1. AlB3N3P (Cm): r²SCAN unit-cell edge length a 12.28 Å, lattice parameter b 2.791 Å, unit-cell parameter c 4.871 Å, mass density 2.772 g/cm3, ⟨dNN⟩ 1.573 Å, ∠(a, c) of the conventional cell 108.1 degrees
2. trigonal Mo3 S4 Se4 Ta1 (P3m1): rVV10 unit-cell edge length a 3.320 Å, unit-cell parameter c 25.48 Å, mass density 6.232 g/cm3, ⟨dNN⟩ 2.521 Å
3. triclinic Cu3 Nb2 O8 (P-1): r²SCAN (remark: not the ground state) unit-cell edge length a 5.184 Å, lattice parameter b 5.468 Å, unit-cell parameter c 6.038 Å, mass density 5.592 g/cm3, ⟨dNN⟩ 1.902 Å [observed: a = 5.183, b = 5.486, c = 6.014 Å (triclinic, Cu3NbTaO8 type, 300 K, single crystal X-ray diffraction, on the paper's own axes)]
4. rhombohedral S3 Se1 Sn2 (R-3m): HSE06 unit-cell edge length a 7.518 Å, unit-cell parameter c 18.00 Å, mass density 4.667 g/cm3, ⟨dNN⟩ 2.592 Å, mean interatomic distance between selenium and its 3 nearest neighbouring atoms 2.688 Å
5. trigonal I3 K2 Rb1 (P-3m1): r²SCAN unit-cell edge length a 5.084 Å, unit-cell parameter c 12.48 Å, mass density 3.236 g/cm3, ⟨dNN⟩ 3.579 Å
6. Y2IrSi (Amm2): r²SCAN unit-cell edge length a 3.937 Å, lattice parameter b 4.200 Å, unit-cell parameter c 10.64 Å, mass density 7.517 g/cm3, ⟨dNN⟩ 2.722 Å
7. ZnSc2ZrN4 (I-4): HSE06 unit-cell edge length a 4.841 Å, unit-cell parameter c 9.612 Å, mass density 4.460 g/cm3, ⟨dNN⟩ 2.079 Å
8. tetragonal Cu1 Mg2 Sc2 (I4/mmm): r²SCAN unit-cell edge length a 3.275 Å, unit-cell parameter c 19.28 Å, mass density 3.245 g/cm3, ⟨dNN⟩ 2.906 Å, min. Mg–1NN distance 3.082 Å, longest Mg–X distance (X = first-shell neighbor) 3.275 Å
9. orthorhombic Mg1 Pt1 Sc1 (Cmcm), -4.5% biaxial strain in the (001) plane: r²SCAN unit-cell edge length a 4.132 Å, lattice parameter b 8.835 Å, unit-cell parameter c 5.898 Å, mass density 8.153 g/cm3, ⟨dNN⟩ 2.681 Å, min. Pt–1NN distance 2.655 Å
10. tetragonal Cd1 S2 Se1 Zn2 (I-4m2), at 3 GPa: r²SCAN unit-cell edge length a 3.917 Å, unit-cell parameter c 16.88 Å, mass density 4.954 g/cm3, ⟨dNN⟩ 2.369 Å, min. Se–1NN distance 2.412 Å, longest Se–X distance (X = first-shell neighbor) 2.412 Å
11. chalcopyrite CdGeP2 (I-42d): r²SCAN unit-cell edge length a 5.760 Å, unit-cell parameter c 10.83 Å, mass density 4.565 g/cm3, ⟨dNN⟩ 2.394 Å, mean interatomic distance between cadmium and its 4 nearest neighbouring atoms 2.564 Å [observed: a = 5.741, c = 10.775 Å, density 4.48 g/cm³ (chalcopyrite)]
12. cubic Cl6 Fr2 Ti1 (Fm-3m): r²SCAN unit-cell edge length a 10.52 Å, mass density 4.035 g/cm3, ⟨dNN⟩ 2.662 Å, mean interatomic distance between francium and its 12 nearest neighbouring atoms 3.728 Å